We ran DFT-HSE06 on BaCdS2O8 [R-3] (remark: doubtful: it includes the strain energy of another functional's geometry) and found that its formation energy from the elements is -1.89 eV/atom.

We ran DFT (LDA) on Ti4IrAg [P4/mmm] (pressure: 8 GPa) and found that its electronic DOS in a window of about ±0.2 eV centered on the Fermi energy is 0.528 states/eV per atom.

We ran SevenNet-l3i5 (machine-learned potential) on Ta2VB4 [Immm] and found that its G_VRH is 142.4 GPa, its Young's modulus (Voigt–Reuss–Hill average) is 367.2 GPa, its ν_VRH is 0.290, its polycrystalline longitudinal elastic wave velocity v_l is 6.650 km s⁻¹, its polycrystalline transverse sound velocity is 3.619 km s⁻¹ and its Debye temperature derived from elastic moduli is 558.8 K.

We ran DFT-HSE06 on Ba3SrGe2Se8 [Pm] and found that its calculated minimum direct energy gap is 2.492 eV.

When Pb3SeTe2 [Immm] is calculated with SevenNet-l3i5 (machine-learned potential), the volume per atom is 33.6 Å^3/atom.

We ran rVV10 on Cd4ZnHgSe6 [P1] (remark: doubtful: it includes the strain energy of another functional's geometry) and found that its formation energy from the elements is -0.49 eV/atom.

When Rb2LiTlI4 [P2/m] is calculated with DFT-HSE06, the calculated minimum direct energy gap is 4.149 eV.

We ran PET-OMat-S (machine-learned potential) on YIn4N5 [I-4m2] (remark: without LO-TO splitting) and found that its highest-frequency Γ mode without LO–TO splitting is 578 cm⁻¹.

We ran OFR2 on CoNiGa2 [P4/mmm] and found that its volume per atom is 11.6 Å^3/atom.

We ran GAM on GeSiO4 [Cmmm] (+2% biaxial strain in (001), no Poisson relaxation) and found that its E_strain is 7.516 meV/atom and its mean in-plane stress σ_∥ (positive = tensile) is 7.066 GPa.

We ran DFT-r2SCAN on ZrSn2S3Se3 [P3m1] (lattice fixed to that of ZrPt2S3Se3) and found that its calculated minimum direct energy gap is 1.197 eV.

We ran r2SCAN+D3(BJ)-ATM on K2LaYTe4 [P2/m] and found that its static k value is 11.7.

When In4N3As [Pm] is calculated with DFT-r2SCAN, the wavenumber of the lowest-lying optical phonon at the Brillouin zone centre (negative if imaginary) is 50.33 cm⁻¹.

We ran DFT-r2SCAN on Cu3AuAg8 [C2/m] and found that its formation energy from the elements is 0.07 eV/atom.

We ran DFT-HSE06 on LiIrS2 [P-3m1] and found that its calculated band gap E_g is 2.19 eV.

When LuBiO2I2 [P4mm] is calculated with DFT (LDA), the wavenumber of the lowest-lying optical phonon at the Brillouin zone centre (negative if imaginary) is 52.65 cm⁻¹.

When In4AlSb4As [Imm2] is calculated with DFT-r2SCAN, the volume per atom is 32.5 Å^3/atom.

We ran HSE06+D3 on SiBiTe3 [P-31m] (remark: without LO-TO splitting) and found that its highest-frequency Γ mode without LO–TO splitting is 508 cm⁻¹.

We ran SCAN on Si7C [Pmm2] (uniaxial [010] strain of -2.4%) and found that its E_strain is 7.057 meV/atom and its axial stress under uniaxial loading (tensile positive) is -5.494 GPa.

We ran DFT-PBEsol on Ga3AlN4 [I-42m] (uniaxial [001] strain of -1.5%) and found that its E_strain is 1.309 meV/atom and its axial stress under uniaxial loading (tensile positive) is -2.410 GPa.

We ran PET-OMat-S (machine-learned potential) on Y2TaNbSi2 [P-4m2] and found that its formation energy from the elements is -0.63 eV/atom.

We ran DFT-r2SCAN on Fe2TaGe [Fm-3m] and found that its volume per atom is 12.8 Å^3/atom.

When fluorite-type PtAl2 [Fm-3m] (uniaxial [111] strain of -1.2%) is calculated with MS1, the electronic DOS in a window of about ±0.2 eV centered on the Fermi energy is 0.384 states/eV per atom, the average Fermi velocity is 10.15 10⁵ m/s, the E_strain is 1.129 meV/atom and the axial stress under uniaxial loading (tensile positive) is -1.702 GPa.

When Ti4RhPd [P4/mmm] (-3% biaxial strain in (001), no Poisson relaxation) is calculated with DFT-HSE06 (remark: without LO-TO splitting), the highest-frequency Γ mode without LO–TO splitting is 370 cm⁻¹.

In experiments on unstrained LiO (P63/mmc), the highest zone-centre phonon is 790 cm⁻¹ (powder, Raman). When hexagonal LiO (-1.5% strain along the [11-20] axis, no transverse cell relaxation) is calculated with DFT-PBEsol (remark: without LO-TO splitting), the highest-frequency Γ mode without LO–TO splitting is 830 cm⁻¹.

When Be2Zn3CdS4Te2 [P1] is calculated with DFT-PBEsol, the volume per atom is 20.7 Å^3/atom.

When HfZrTi2N2 [Pm] is calculated with r2SCAN+SOC, the formation energy from the elements is -1.37 eV/atom.

When ZrTe (P-6m2) is measured, the volume is 23.63 Å³/atom (diffraction). We ran r2SCAN+D3(BJ) on ZrTe [P4/nmm] and found that its volume per atom is 25.1 Å^3/atom.

We ran DFT-r2SCAN on Ti2S [P63/mmc] and found that its bulk resistivity × MFP, c direction is 30.00 10⁻¹⁶ Ω m².

When KAuTe2 [P4/mbm] is calculated with DFT-PBEsol, the wavenumber of the lowest-lying optical phonon at the Brillouin zone centre (negative if imaginary) is 16.78 cm⁻¹.

When AgAlSTe [I212121] (lattice fixed to that of AgGaSTe) is calculated with DFT-r2SCAN, the calculated band gap E_g is 1.46 eV.

When CaZrSe2 [P63/mmc] is calculated with MS1, the calculated minimum direct energy gap is 0.723 eV.